Benchmark for C6H6FeN3O2S (P-1)

Volume: calculated: r²SCAN+rVV10 10.84 Å³/atom | lab: 11.46 Å³/atom (273 K, diffraction)